Compound  Symmetry  System  Theory  Result  experiment
Zn₄HgPt₅  P4/mmm, no. 123  (001) surface plane, same facet, different termination  r2SCAN  surface energy γ 1.21 J/m²  -
epsilon-gallium selenide  -  -  r2SCAN+rVV10  bulk modulus B0 32 GPa  bulk modulus 28.6 GPa (the Reuss average, which is a lower bound, from measured elastic constants)
Cu₃Mg  Pm3̄m, no. 221  (111) surface plane  r2SCAN  WF 4.28 eV  -
TaTiO₄  Cmmm, no. 65  (100) surface plane  r2SCAN  surface energy γ 1.02 J/m²  -